| formula | symmetry | case | functional | remark | result | observed |
|---|---|---|---|---|---|---|
| IrPt2 | Immm, #71 | +3% biaxial strain in the (001) plane | DFT-LDA | - | mean Fermi speed 3.397 10⁵ m/s | - |
| Heusler MnFe2Al | Fm-3m | - | r2SCAN meta-GGA | not the ground state | mean Fermi speed 1.867 10⁵ m/s; largest local magnetic moment (spin contribution) 2.269 μ_B | - |
| TaTiRu2 | P4/mmm, #123 | - | DFT (PBEsol) | - | mean Fermi speed 3.405 10⁵ m/s | - |
| FeCoNi2 | C2/m | - | DFT-LDA | - | mean Fermi speed 2.598 10⁵ m/s; spin polarisation near the Fermi level -47.09 %; largest local magnetic moment (spin contribution) 2.239 μ_B | - |
| CoNiGeSi | Pmm2, #25 | -2% biaxial strain in the (100) plane | r2SCAN meta-GGA | - | mean Fermi speed 3.180 10⁵ m/s; total energy per atom referenced to zero strain 4.821 meV per atom; direction-averaged in-plane stress σip (positive for tension) -3.178 GPa | - |
| PdAu2Bi | P3m1, #156 | at 8 GPa | r2SCAN meta-GGA | doubtful | mean Fermi speed 8.455 10⁵ m/s | - |
| CuAlO2 (copper aluminum oxide) | P4/mmm, #123 | - | r2SCAN+D3(BJ) | - | mean Fermi speed 1.785 10⁵ m/s | - |
| Sn (tin) | Pm-3m, #221 | - | WC | doubtful | mean Fermi speed 13.49 10⁵ m/s | - |
| ZrSSe | R3m, #160 | - | PBE+D3(BJ) | - | mean Fermi speed 1.800 10⁵ m/s | - |
| ordered W0.5Mo0.5N | Pmm2, #25 | -1% uniaxial strain along [100] | revTPSS | - | mean Fermi speed 5.414 10⁵ m/s | - |
| hcp palladium | P6_3/mmc, #194 | +2% biaxial strain in the (10-10) plane, other dimensions held | DFT (PBEsol) | doubtful | mean Fermi speed 2.458 10⁵ m/s | - |
| hcp La | P63/mmc | - | TPSS | doubtful | mean Fermi speed 3.207 10⁵ m/s | - |
| AuZn3 | P-6m2, #187 | - | DFT (PBEsol) | doubtful | mean Fermi speed 11.54 10⁵ m/s | - |
| Heusler FeCo2Si | - | -0.5% biaxial strain in the (001) plane | DFT (PBEsol) | - | mean Fermi speed 2.634 10⁵ m/s; largest local magnetic moment (spin contribution) 2.663 μ_B; total energy per atom referenced to zero strain 0.356 meV per atom; direction-averaged in-plane stress σip (positive for tension) -0.716 GPa | unstrained FeCo2Si (L2_1 full Heusler, Fm-3m): ordered moment 2.6 μB (for Fe, 300 K, XMCD at L2) |
| VP2 (vanadium diphosphide) | P6/mmm, #191 | - | DFT-LDA | doubtful | mean Fermi speed 4.434 10⁵ m/s | - |
| SrGaSi2 | P4/mmm, #123 | at 0.5 GPa | DFT (PBE) | doubtful | mean Fermi speed 6.294 10⁵ m/s | - |
| TiSi (titanium monosilicide) | P6_3/mmc, #194 | - | DFT (PBEsol) | - | mean Fermi speed 3.013 10⁵ m/s; polycrystalline shear modulus in the Voigt-Reuss-Hill approximation 37.96 GPa; Hill Young's modulus EH 102.6 GPa; energy relative to the Cmmm phase 208.9 meV per atom | TiSi (Pnma): Young's modulus 264 GPa (polycrystal, nanoindentation at 50 mN) |
| HfNbN2 | P-6m2 | - | DFT (PBEsol) | doubtful | mean Fermi speed 4.705 10⁵ m/s | - |
| TaNbAsP | Imm2, #44 | - | DFT-LDA | doubtful | mean Fermi speed 3.306 10⁵ m/s | - |
| IrRh2Al | P4/mmm | - | SCAN | - | mean Fermi speed 4.482 10⁵ m/s | - |
| CsCl-type IrAl | - | - | DFT (PBEsol) | - | mean Fermi speed 4.584 10⁵ m/s; polycrystalline shear modulus in the Voigt-Reuss-Hill approximation 100.4 GPa; Hill Young's modulus EH 265.5 GPa; second-order elastic constant C11 331.6 GPa; second-order elastic constant C12 208.6 GPa; second-order elastic constant C44 139.4 GPa | - |
| Mg2TlAl | F-43m, #216 | on the lattice of Mg2TlIn | rSCAN | doubtful | mean Fermi speed 9.402 10⁵ m/s | - |
| ordered Hf0.5Zr0.5N | P-6m2, #187 | +3.6% uniaxial strain along [0001], other dimensions held | DFT (PBE) | doubtful | mean Fermi speed 5.418 10⁵ m/s | - |
| Ag | Fm-3m | - | LAK | - | mean Fermi speed 14.45 10⁵ m/s; direction-averaged Drude plasma frequency 8.963 eV; ⟨ρλ⟩ (orientational average) 9.065 10⁻¹⁶ Ω m² | plasma energy 9.12 eV (Drude model) |
| α-zirconium | P6_3/mmc, #194 | +3% biaxial strain in the (10-10) plane, other dimensions held | PW91+SOC | doubtful | mean Fermi speed 2.786 10⁵ m/s | - |
| Fe3Al (triiron aluminide) | Fm-3m, #225 | at 10 GPa | DFT-LDA | - | mean Fermi speed 2.480 10⁵ m/s; largest local magnetic moment (spin contribution) 2.319 μ_B | Fe3Al (Fm-3m) at ambient pressure: ordered moment 1.46 μB (for Fe, Fe II site, average) |
| L10 NiCu | - | -1% uniaxial strain along [110] | DFT-LDA | - | mean Fermi speed 2.986 10⁵ m/s; total energy per atom referenced to zero strain 0.366 meV per atom; uniaxial tensile stress (negative in compression) -1.054 GPa | - |
| L12 Ni3Fe | Pm-3m, #221 | - | WC | doubtful | mean Fermi speed 2.961 10⁵ m/s | - |
| delta-TaN | Fm-3m | - | DFT-LDA | - | mean Fermi speed 10.54 10⁵ m/s | - |
| MnCoNi2 | F-43m, #216 | - | DFT (PBE) | - | mean Fermi speed 1.538 10⁵ m/s; spin polarisation near the Fermi level -63.72 %; largest local magnetic moment (spin contribution) 3.120 μ_B | - |
| HfMoN2 | P-3m1 | - | revTPSS | doubtful | mean Fermi speed 3.507 10⁵ m/s | - |
| B2 PdCu | - | - | DFT (PBEsol) | - | mean Fermi speed 3.663 10⁵ m/s | - |